Calculated properties

Q: What does GGA-PBEsol give for MgHgGe2P4 [I-4, No. 82] (-1.2% strain applied along the [001] axis)?
A: The onset of strong absorption (10 per μm) is 1.790 eV, the reflectance at 589 nm is 44.83 %, the refractive index at 589 nm is 4.589, the extinction coefficient at 589 nm is 1.426, the refractive index at 193 nm is 1.431 and the extinction coefficient at 193 nm is 2.362.

Task: estimate the HSE06+D3(BJ) result for MoS2 [P-6m2, No. 187].
Answer: onset of strong absorption (10 per μm) 2.272 eV, reflectance at 589 nm 36.41 %, refractive index at 589 nm 4.041, extinction coefficient at 589 nm 0.093, refractive index at 193 nm 2.270 and extinction coefficient at 193 nm 2.485
As measured, MoS2 (molybdenite, P63/mmc) has a refractive index of 4.7 (at 589.3 nm).

Task: estimate the r²SCAN result for YbFCl [P4/nmm, No. 129].
Answer: onset of strong absorption (10 per μm) 7.834 eV, reflectance at 589 nm 8.104 %, refractive index at 589 nm 1.796, extinction coefficient at 589 nm 0.000, refractive index at 193 nm 2.072 and extinction coefficient at 193 nm 0.000

Task: estimate the r²SCAN result for ScAl4N5 [Immm] (-3.6% biaxial strain in the (001) plane, other dimensions held).
Answer: onset of strong absorption (10 per μm) 4.466 eV, reflectance at 589 nm 17.70 %, refractive index at 589 nm 2.453, extinction coefficient at 589 nm 0.003, refractive index at 193 nm 2.617 and extinction coefficient at 193 nm 0.634
Experimentally, Al0.8Sc0.2N (wurtzite, P63mc) has a refractive index of 2.124 (film, at 1550 nm, in the basal plane, prism coupling).

Q: What does r²SCAN give for TiGeO4 [I-4, No. 82] (cell parameters taken from SiGeO4)?
A: The onset of strong absorption (10 per μm) is 5.255 eV, the reflectance at 589 nm is 9.037 %, the refractive index at 589 nm is 1.860, the extinction coefficient at 589 nm is 0.000, the refractive index at 193 nm is 2.477 and the extinction coefficient at 193 nm is 0.547.

Task: estimate the r²SCANh result for Cd3MgS3Se [Amm2].
Answer: onset of strong absorption (10 per μm) 3.561 eV, reflectance at 589 nm 17.97 %, refractive index at 589 nm 2.472, extinction coefficient at 589 nm 0.001, refractive index at 193 nm 2.940 and extinction coefficient at 193 nm 1.595

Task: estimate the QSGW result for Y2Se3 [P-3m1, No. 164] (shear strain of +0.75% between the [1-100] and [0001] directions).
Answer: onset of strong absorption (10 per μm) 3.005 eV, reflectance at 589 nm 25.88 %, refractive index at 589 nm 3.071, extinction coefficient at 589 nm 0.000, refractive index at 193 nm 2.230 and extinction coefficient at 193 nm 2.125

Q: What does GGA-PBEsol give for Ti3Pt3GeSi2 [Imm2, No. 44]?
A: The onset of strong absorption (10 per μm) is 1.843 eV, the reflectance at 589 nm is 62.16 %, the refractive index at 589 nm is 7.184, the extinction coefficient at 589 nm is 2.995, the refractive index at 193 nm is 1.696 and the extinction coefficient at 193 nm is 2.722.

Task: estimate the M08-HX result for CsKCu2C4 [P4/mmm, No. 123].
Answer: onset of strong absorption (10 per μm) 5.319 eV, reflectance at 589 nm 6.832 %, refractive index at 589 nm 1.708, extinction coefficient at 589 nm 0.000, refractive index at 193 nm 2.048 and extinction coefficient at 193 nm 0.763

Q: What does r²SCAN give for Pb2AlTaO6 [P4/mmm, No. 123]?
A: The onset of strong absorption (10 per μm) is 3.812 eV, the reflectance at 589 nm is 19.41 %, the refractive index at 589 nm is 2.575, the extinction coefficient at 589 nm is 0.001, the refractive index at 193 nm is 2.347 and the extinction coefficient at 193 nm is 1.658.

Task: estimate the r²SCAN+rVV10 result for InSbSSe2 [P3m1, No. 156] (+0.5% strain applied along the [11-20] axis).
Answer: onset of strong absorption (10 per μm) 1.753 eV, reflectance at 589 nm 48.25 %, refractive index at 589 nm 4.605, extinction coefficient at 589 nm 2.044, refractive index at 193 nm 1.085 and extinction coefficient at 193 nm 1.619

Q: What does rev-vdW-DF2 give for Hf2TiS6 [R-3, No. 148] (under an applied pressure of 2 GPa)?
A: The onset of strong absorption (10 per μm) is 1.208 eV, the reflectance at 589 nm is 44.87 %, the refractive index at 589 nm is 3.410, the extinction coefficient at 589 nm is 2.301, the refractive index at 193 nm is 2.191 and the extinction coefficient at 193 nm is 1.755.